DFT results

HSE06 run on As1 Br6 Cs2 Tl1 in Fm-3m finished: computed minimum direct band gap = 1.52 eV
r2SCAN run on La2 Ni1 Np1 O6 in P21/c finished: cell volume per atom = 14.1 Å³/atom
r²SCAN+rVV10 run on F5 Hg1 Rb3 in C2/c finished: E_compound − E_competing phases = 52 meV atom⁻¹
r2SCAN run on AgCuSe (copper silver selenide) in Cmcm finished: cell volume per atom = 20.0 Å³/atom [experiment: AgCuSe (Pmmn): volume 17.57 Å³/atom (diffraction)]
r2SCAN run on NaNO3 (sodium nitrate) in P63/m finished: B0 = 16 GPa [experiment: NaNO3 (R-3c): bulk modulus 26.7 GPa]
r²SCAN+rVV10 run on N1 P1 U2 in C2/m finished: computed E_gap = 0.00 eV
r2SCAN run on Ca1 H3 N1 in Pmmn finished: formation energy = -0.62 eV atom⁻¹
r²SCAN+D4 run on Bi4GeS7 in P-3m1 finished: cell volume per atom = 25.3 Å³/atom